Measurements on PrNaTe2 (Fd-3m) find a volume of 33.19 Å³/atom (diffraction).
Q: What does r²SCAN+rVV10 give for cubic PrNaTe₂ in #227?
A: The volume per atom is 33.3 A^3/atom.

As measured, Rh2CeSi (Cmcm) has a volume of 18.22 Å³/atom (diffraction).
Task: estimate the DFT-r2SCAN result for orthorhombic Rh₂CeSi in #63.
Answer: volume per atom 18.2 A^3/atom

Q: What does DFT-r2SCAN give for orthorhombic CuRhZr in #62?
A: The volume per atom is 16.1 A^3/atom.

Experimentally, MnMoO4 (C2/m) has a volume of 14.23 Å³/atom (diffraction).
Q: What does DFT-HSE06 give for wolframite-type manganese molybdate in #13?
A: The volume per atom is 11.4 A^3/atom.

Task: estimate the rev-vdW-DF2 result for tetragonal rubidium pentafluoroaluminate (Rb₂AlF₅) in #123.
Answer: volume per atom 18.2 A^3/atom

Task: estimate the DFT-r2SCAN result for Tl2Cu2HfS4 in C2/m.
Answer: volume per atom 21.1 A^3/atom

Task: estimate the DFT-r2SCAN result for orthorhombic SiPN₃ in #31.
Answer: volume per atom 11.1 A^3/atom

In the lab, TlInTe2 (I4/mcm) shows a volume of 32.38 Å³/atom (diffraction).
Q: What does r²SCAN+rVV10 give for tetragonal TlInTe2 in I4/mcm?
A: The volume per atom is 32.8 A^3/atom.

Task: estimate the r²SCAN+rVV10 result for tetragonal BiMgK in #129.
Answer: volume per atom 33.0 A^3/atom

Experimentally, Sb2TeSe2 (R3m) has a volume of 28.79 Å³/atom (diffraction).
Task: estimate the r²SCAN+rVV10 result for Sb2TeSe2 in Pnma.
Answer: volume per atom 29.3 A^3/atom

Q: What does DFT-HSE06 give for cubic ordered Ga₀.₂₅Al₀.₇₅As in #215?
A: The volume per atom is 22.9 A^3/atom.

Q: What does r²SCAN+rVV10 give for Rb2Li2GeO4 in P-1?
A: The volume per atom is 14.7 A^3/atom.

Measurements on WN (P-6m2) find a volume of 10.23 Å³/atom (diffraction).
Task: estimate the DFT-r2SCAN result for WC-type tungsten mononitride.
Answer: volume per atom 10.2 A^3/atom

Q: What does DFT-r2SCAN give for orthorhombic Pd₃MnGe₂ in #62?
A: The volume per atom is 15.1 A^3/atom.

Task: estimate the DFT-r2SCAN result for cubic BePt in #221.
Answer: volume per atom 11.3 A^3/atom

Task: estimate the DFT-r2SCAN result for trigonal InSiO₃ in #162.
Answer: volume per atom 13.3 A^3/atom